First-principles data

Within PET-OMAD-S (machine-learned potential), Rb₂SnZn₂Te₄ in C2/m (remark: without LO-TO splitting) is found to have a highest phonon wavenumber at q = 0 (without LO–TO splitting) of 194 cm⁻¹.
RbGeSbBr6 in P312 (+1% uniaxial strain along [0001]) was studied in r²SCAN (remark: without LO-TO splitting), where its highest phonon wavenumber at q = 0 (without LO–TO splitting) equals 187 cm⁻¹.
MgHfCu2Ga2 in P-3m1 was studied in PBEsol (remark: without LO-TO splitting), where its highest phonon wavenumber at q = 0 (without LO–TO splitting) equals 287 cm⁻¹.
Within PBEsol, La₂TeSeH₂ in P6̄m2 (remark: without LO-TO splitting) is found to have a highest phonon wavenumber at q = 0 (without LO–TO splitting) of 983 cm⁻¹.
Within PET-OMAD-S (machine-learned potential), In₃Sn in Pmmn (remark: doubtful: it relaxed to a cell whose proportions differ from the given one's by over 8%; without LO-TO splitting) is found to have a highest phonon wavenumber at q = 0 (without LO–TO splitting) of 110 cm⁻¹.
Ni₂Co₃Pd in P6̄m2 (-1.5% biaxial strain parallel to (112̄0)) was studied in PBEsol (remark: without LO-TO splitting), where its highest phonon wavenumber at q = 0 (without LO–TO splitting) equals 322 cm⁻¹.
Within HSE06, Pb4CGe3 in P-4m2 (+1.5% biaxial strain in the (001) plane) (remark: without LO-TO splitting) is found to have a highest phonon wavenumber at q = 0 (without LO–TO splitting) of 393 cm⁻¹.
Within r²SCAN, Ga2Y3N5 in R3m (remark: without LO-TO splitting) is found to have a highest phonon wavenumber at q = 0 (without LO–TO splitting) of 703 cm⁻¹.
MgGa4 in I4/m was studied in PBEsol (remark: without LO-TO splitting), where its highest phonon wavenumber at q = 0 (without LO–TO splitting) equals 219 cm⁻¹.
NbTi₃Sb₂P₂ in P3m1 (+3% uniaxial deformation along [0001], cell otherwise fixed) was studied in PBEsol (remark: without LO-TO splitting), where its highest phonon wavenumber at q = 0 (without LO–TO splitting) equals 416 cm⁻¹.
AgCr₄NiTe₈ in F4̄3m was studied in PBEsol (remark: without LO-TO splitting), where its highest phonon wavenumber at q = 0 (without LO–TO splitting) equals 239 cm⁻¹.
Within r²SCAN, RbBiSeTe in R3m (remark: without LO-TO splitting) is found to have a highest phonon wavenumber at q = 0 (without LO–TO splitting) of 143 cm⁻¹.
Experimentally, unstrained ZnGeAs2 (I-42d) has a highest zone-centre phonon of 276 cm⁻¹ (room-temperature micro-Raman). Within r²SCAN, chalcopyrite ZnGeAs₂ (uniaxial strain ∥ [100]: -3%) (remark: without LO-TO splitting) is found to have a highest phonon wavenumber at q = 0 (without LO–TO splitting) of 274 cm⁻¹.
Within HSEsol, KBeAs in P6̄m2 (remark: without LO-TO splitting) is found to have a highest phonon wavenumber at q = 0 (without LO–TO splitting) of 565 cm⁻¹.
HfPb2 in P4/nmm was studied in PBEsol (remark: without LO-TO splitting), where its highest phonon wavenumber at q = 0 (without LO–TO splitting) equals 135 cm⁻¹.
Experimentally, unstrained In2S3 (beta, I41/amd) has a highest zone-centre phonon of 368 cm⁻¹ (300 K, Raman). Within r²SCAN, In2S3 in C2/m (+1% biaxial strain in the (001) plane) (remark: without LO-TO splitting) is found to have a highest phonon wavenumber at q = 0 (without LO–TO splitting) of 308 cm⁻¹.
Within r2SCAN+D4, Al4AsSb3 in Pmm2 (remark: without LO-TO splitting) is found to have a highest phonon wavenumber at q = 0 (without LO–TO splitting) of 358 cm⁻¹.
Cu₂ZnI₄ in I4̄2m (uniaxial strain ∥ [100]: +1%) was studied in r²SCAN (remark: without LO-TO splitting), where its highest phonon wavenumber at q = 0 (without LO–TO splitting) equals 171 cm⁻¹.
BaSr₃Hf₄O₁₂ in P4/mmm (using the BaSr₃Ti₄O₁₂ cell parameters) was studied in r²SCAN (remark: without LO-TO splitting), where its highest phonon wavenumber at q = 0 (without LO–TO splitting) equals 1014 cm⁻¹.
Within r²SCAN, ZrV₂N in P4/nmm (remark: without LO-TO splitting) is found to have a highest phonon wavenumber at q = 0 (without LO–TO splitting) of 520 cm⁻¹.
LiZrPdGa in F4̄3m was studied in PET-OMAD-S+D3(BJ) (machine-learned potential) (remark: without LO-TO splitting), where its highest phonon wavenumber at q = 0 (without LO–TO splitting) equals 410 cm⁻¹.
Within HSE06, Zr₂NiGe in P2₁/m (remark: without LO-TO splitting) is found to have a highest phonon wavenumber at q = 0 (without LO–TO splitting) of 244 cm⁻¹.
Within PET-OMAD-S (machine-learned potential), MgPt₂Si₂ in C2/m (remark: without LO-TO splitting) is found to have a highest phonon wavenumber at q = 0 (without LO–TO splitting) of 409 cm⁻¹.
MgVO₃ in Cmcm (uniaxial strain ∥ [001]: -3%) was studied in HISS (remark: without LO-TO splitting), where its highest phonon wavenumber at q = 0 (without LO–TO splitting) equals 1043 cm⁻¹.